DFT results

According to r2SCAN+D3(BJ)-ATM, Li5NbO5 (space group C2/m) has an E_form of -2.49 eV per atom. According to HSE, ScCo2Hf (space group Fm-3m) has an E_form of -0.54 eV per atom. At the HSE level, BeCu2SnTe4 (space group I-4) shows an E_form of -0.32 eV per atom. According to GGA-PBEsol, Ga2S2Te (space group I41md) has an E_form of -0.57 eV per atom. At the BEEF-vdW level, YNiCuZn (space group R3m) shows an E_form of -0.33 eV per atom. According to HSE, Pt7In (space group Fm-3m) has an E_form of -0.26 eV per atom. At the AM05 level, Sn2Mg2S3Se (space group Pmm2) shows an E_form of -0.64 eV per atom. Experiment gives AlRh (Pm-3m) a formation enthalpy of -212.7 kJ/mol (powder, direct synthesis calorimetry). According to r²SCAN, AlRh (space group I41/amd) has an E_form of -0.78 eV per atom. At the HSE level, Ti2RhPtIn2 (space group P-6m2) shows an E_form of -0.64 eV per atom. At the SevenNet-0+D3(BJ) (machine-learned potential) level, Li2CdSiS2Te2 (space group Fmm2) shows an E_form of -0.76 eV per atom. According to PET-MAD-S 1.6 (machine-learned potential), ordered Zn0.5Cd0.5Br2 (space group P2221) has an E_form of -1.15 eV per atom. In experiments on BaSiF6 (R-3m), the formation enthalpy is -2894 kJ/mol (298 K). At the GGA-PBEsol level, barium silicofluoride (space group R-3m) shows an E_form of -3.58 eV per atom.